Task: estimate the r2SCAN+rVV10 result for hexagonal strontium rhodium antimonide (SrRhSb) (No. 194).
Answer: formation energy per atom -0.78 eV/atom

Task: estimate the CHGNet 0.3.0+D3(BJ) (machine-learned potential) result for rhombohedral strontium bismuth oxide (SrBi2O4) (No. 166) (+1.5% strain applied along the [11-20] axis).
Answer: volume per atom 18.5 Å³ per atom

Q: What does GGA-PBEsol give for orthorhombic Ti4Ta4SiGe3 (No. 38) (+2.4% (100) biaxial strain)?
A: The volume per atom is 17.2 Å³ per atom.

Q: What does PET-MAD-S 1.6 (machine-learned potential) give for orthorhombic intermetallic Nb3V2Cr (No. 65) (+2.4% (001) biaxial strain)?
A: The strain energy Es is 12.46 meV/atom and the average in-plane stress (tensile positive) is 5.302 GPa.

Task: estimate the GGA-PBEsol result for cubic NaKInGaF6 (No. 216).
Answer: volume per atom 14.4 Å³ per atom

Q: What does MACE-MPA-0 (machine-learned potential) give for trigonal yttrium aluminum oxide (YAlO3) (No. 156) (-3% (0001) biaxial strain)?
A: The strain energy Es is 26.71 meV/atom and the average in-plane stress (tensile positive) is -11.36 GPa.

Task: estimate the HSE12s result for orthorhombic Ga3In2As4Sb (No. 44).
Answer: volume per atom 26.2 Å³ per atom

In experiments on ScCuO2 (P63/mmc), the volume is 12.79 Å³/atom (250 K, diffraction).
Task: estimate the r2SCAN+D3(BJ) result for tetragonal scandium copper oxide (ScCuO2) (No. 113).
Answer: volume per atom 10.8 Å³ per atom

Q: What does GGA-PBEsol give for orthorhombic In3AlAs3Sb (No. 25) (1 GPa) (remark: without LO-TO splitting)?
A: The highest optical phonon frequency at Γ is 338 cm^-1.

Q: What does HSE06 give for monoclinic TiNbS3Se (No. 8)?
A: The density of electronic states g(E) within roughly 0.2 eV on either side of the Fermi level is 0.326 states/eV per atom.

Q: What does PET-MAD-S 1.6 (machine-learned potential) give for RbPN2 (Fd-3m)?
A: The vL (polycrystal) is 8.733 km s⁻¹, the transverse wave speed cT in a polycrystalline solid is 5.213 km s⁻¹ and the Debye characteristic temperature from elastic data is 728.9 K.

Q: What does LDA give for rhombohedral Al4C3 (applied [0001]–[11-20] shear of +1.8%)?
A: The strain energy Es is 1.263 meV/atom and the shear stress τ is 2.035 GPa.

Q: What does PET-MAD-S 1.6 (machine-learned potential) give for hexagonal gold cobalt sulfide (AuCoS2) (No. 194)?
A: The volume per atom is 16.6 Å³ per atom.

Task: estimate the GGA-PBEsol result for orthorhombic Hf3ZrTi2Au3Cu3 (No. 35) (-1.2% strain applied along the [001] axis).
Answer: min. optical phonon freq. at Γ (imag. as negative) 50.67 cm^-1

Task: estimate the GGA-PBEsol result for ilmenite-type LiNbO3 (No. 148) (applied [1-100]–[11-20] shear of +3%).
Answer: min. optical phonon freq. at Γ (imag. as negative) 167.2 cm^-1

Q: What does r²SCAN give for tetragonal intermetallic Mo2RuNi (No. 123)?
A: The basal-plane resistivity due to electron-phonon scattering at 300 K is 13.66 μΩ-cm, the phonon-limited electrical resistivity ρc at 300 K is 12.35 μΩ-cm, the e-ph coupling constant is 0.546 and the electronic mean free path ℓ at 300 K is 6.981 nm.

Task: estimate the HISS result for LaLuNb2O8 (Cm) (+2% biaxial strain in the (001) plane).
Answer: calculated smallest direct gap 5.244 eV

Experiment gives unstrained InN (P63mc) a volume of 15.39 Å³/atom (diffraction).
Q: What does PBE0 give for wurtzite InN (No. 186) (-2.4% strain applied along the [11-20] axis)?
A: The volume per atom is 15.3 Å³ per atom.

Q: What does OFR2 give for rhombohedral HgGa4P4Te (No. 160) (-3.6% (0001) biaxial strain)?
A: The density of electronic states g(E) within roughly 0.2 eV on either side of the Fermi level is 0.155 states/eV per atom, the strain energy Es is 30.09 meV/atom and the average in-plane stress (tensile positive) is -5.511 GPa.

Q: What does SCAN+rVV10 give for tetragonal magnesium sulfide (MgS) (No. 119) (at the lattice parameters of MnS)?
A: The calculated energy gap is 4.16 eV.

Q: What does GGA-PBEsol give for orthorhombic CsNO2 (No. 44)?
A: The volume per atom is 24.8 Å³ per atom.

Q: What does MACE-MPA-0 (machine-learned potential) give for tetragonal intermetallic CsRbCa2Bi2 (No. 99)?
A: The min. optical phonon freq. at Γ (imag. as negative) is 45.12 cm^-1.

Task: estimate the r²SCAN result for rhombohedral ordered ScSb0.5As0.5 (No. 166).
Answer: Debye characteristic temperature from elastic data 355.7 K

Q: What does r²SCAN give for orthorhombic intermetallic Ir2Ru (No. 71)?
A: The incompressibility is 367 GPa.

Task: estimate the r²SCAN result for tetragonal calcium palladium nickel phosphide (CaPdNiP2) (No. 119) (+1.2% strain applied along the [001] axis).
Answer: unit-cell edge length a 4.008 Å, unit-cell parameter c 9.646 Å, D_calc 5.725 g/cc, average nearest-neighbor distance 2.460 Å, d_min(P–first shell) 2.241 Å and longest P–X distance (X = first-shell neighbor) 2.384 Å

Task: estimate the GGA-PBEsol result for CdSnSeO6 (P312) (remark: without LO-TO splitting).
Answer: highest optical phonon frequency at Γ 650 cm^-1

Q: What does r²SCAN give for orthorhombic intermetallic WMo5 (No. 65)?
A: The density of electronic states g(E) within roughly 0.2 eV on either side of the Fermi level is 0.538 states/eV per atom.

Q: What does GGA-PBEsol give for tetragonal SrMg2PAs (No. 107)?
A: The min. optical phonon freq. at Γ (imag. as negative) is 56.03 cm^-1.

Q: What does optB88-vdW give for LaPd2Si (R-3m) (on the lattice of LaPd2Ga)?
A: The density of electronic states g(E) within roughly 0.2 eV on either side of the Fermi level is 0.638 states/eV per atom and the mean Fermi velocity ⟨vF⟩ is 4.995 10⁵ m/s.

Task: estimate the r2SCAN+rVV10+SOC result for monoclinic RbKCaSnO4 (No. 10) (-1.5% (001) biaxial strain).
Answer: volume per atom 14.8 Å³ per atom

Task: estimate the PET-OMat-S (machine-learned potential) result for tetragonal GaB2N2P (No. 119) ((001) in-plane biaxial strain of +2.4%, no out-of-plane cell relaxation) (remark: without LO-TO splitting).
Answer: highest optical phonon frequency at Γ 850 cm^-1

Task: estimate the LDA result for orthorhombic ordered Mg0.5Zn0.5 (No. 63).
Answer: density of electronic states g(E) within roughly 0.2 eV on either side of the Fermi level 0.305 states/eV per atom and mean Fermi velocity ⟨vF⟩ 9.981 10⁵ m/s